Computed values

We ran r2SCAN on hexagonal Sr6Ca6SnSi5 (P-6) and found that its average volume per atom is 31 Å^3/atom. We ran PBEsol on CdHfF6 (P-3) and found that its average volume per atom is 16 Å^3/atom. When monoclinic TiWNi2Si2 (P2_1/m) is calculated with PET-OMat-S (machine-learned potential), the average volume per atom is 13 Å^3/atom. We ran PET-OMat-S (machine-learned potential) on tetragonal Zr4TaGe3 (I4/mcm) and found that its average volume per atom is 19 Å^3/atom. When monoclinic C4H9PO4S (Pc) (+2% uniaxial strain along [001]) is calculated with MACE-MPA-0+D3(BJ) (machine-learned potential), the average volume per atom is 11 Å^3/atom. When Cd2ZnSSe2 (Cmc21) (-2.4% uniaxial strain along [100]) is calculated with r2SCAN, the average volume per atom is 25 Å^3/atom. We ran SevenNet-l3i5 (machine-learned potential) on Sc2In3BN6 (P3m1) and found that its average volume per atom is 11 Å^3/atom. When cubic Na2LaRuO6 (Fm-3m) is calculated with PBEsol, the average volume per atom is 15 Å^3/atom. We ran PET-OMat-S (machine-learned potential) on orthorhombic tungsten phosphide and found that its average volume per atom is 15 Å^3/atom. Experiment gives WP (Pnma) a volume of 14.39 Å³/atom (diffraction). When TiWAl10 (P312) (+1% biaxial strain in the (0001) plane) is calculated with PBEsol, the average volume per atom is 16 Å^3/atom. We ran r2SCAN on tetragonal Li4TiS4 (I-42m) and found that its average volume per atom is 21 Å^3/atom. When monoclinic Sc2TaC2 (C2/c) (-3% biaxial strain in the (001) plane) is calculated with r²SCAN+SOC, the average volume per atom is 14 Å^3/atom. When AuRh7 (Fm-3m) (+2.4% uniaxial strain along [110]) is calculated with r²SCAN+rVV10, the average volume per atom is 14 Å^3/atom. We ran rev-vdW-DF2 on SnBiTe3 (P21/m) and found that its average volume per atom is 33 Å^3/atom. When monoclinic Pd7Al3 (C2/m) (-2.4% biaxial strain in the (010) plane) is calculated with MEAM (force field), the average volume per atom is 14 Å^3/atom. When monoclinic FeCo6Pt7 (C2/m) is calculated with EAM (force field), the average volume per atom is 13 Å^3/atom. We ran MACE-MPA-0 (machine-learned potential) on tetragonal ordered Mg0.2Cd0.8O (I4/m) (-2% uniaxial strain along [100]) and found that its average volume per atom is 13 Å^3/atom. When cubic PdFe (Pm-3m) is calculated with LDA (remark: not the ground state), the average volume per atom is 13 Å^3/atom. When monoclinic AgCd2GaSe4 (Cm) is calculated with PET-OMAD-S (machine-learned potential), the average volume per atom is 26 Å^3/atom. When monoclinic MgPb3Hg2Te6 (C2) is calculated with HSE06, the average volume per atom is 41 Å^3/atom. When AgCu2Sn4 (R-3m) is calculated with r²SCAN+SOC, the average volume per atom is 21 Å^3/atom. When monoclinic C4H8N2O4 (C2/m) is calculated with vdW-DF, the average volume per atom is 10 Å^3/atom. In experiments on C4H8N2O4 (C2/m), the volume is 9.35 Å³/atom (diffraction). When monoclinic LaMoN3 (P2_1/m) (-1% biaxial strain in the (001) plane) is calculated with CHGNet 0.3.0 (machine-learned potential), the average volume per atom is 17 Å^3/atom. When cubic Ir2CdGa (Fm-3m) is calculated with LDA, the average volume per atom is 15 Å^3/atom. When cubic TaCoSi (F-43m) is calculated with LDA, the average volume per atom is 14 Å^3/atom. We ran GFN1-xTB (tight binding) on monoclinic Ag2ZnCl4 (C2) and found that its average volume per atom is 27 Å^3/atom. When ZrNbCu2Sn4 (Cm) (at 16 GPa) is calculated with r2SCAN, the average volume per atom is 17 Å^3/atom. We ran r2SCAN on Zr2TiPt4Si4 (Immm) (+2.4% uniaxial strain along [010]) and found that its average volume per atom is 16 Å^3/atom. When trigonal ZrSnPt3Se10 (P3m1) (-0.8% biaxial strain in the (0001) plane) is calculated with HSE06+D3(BJ), the average volume per atom is 21 Å^3/atom. We ran r2SCAN on tetragonal Pb4SnS3Se2 (I4/mmm) (+1% uniaxial strain along [110]) and found that its average volume per atom is 28 Å^3/atom. We ran PET-MAD-S 1.6 (machine-learned potential) on rhombohedral Ga4PBi3 (R3m) and found that its average volume per atom is 29 Å^3/atom. When orthorhombic Ti5VSn2O2 (Amm2) is calculated with r2SCAN, the average volume per atom is 15 Å^3/atom.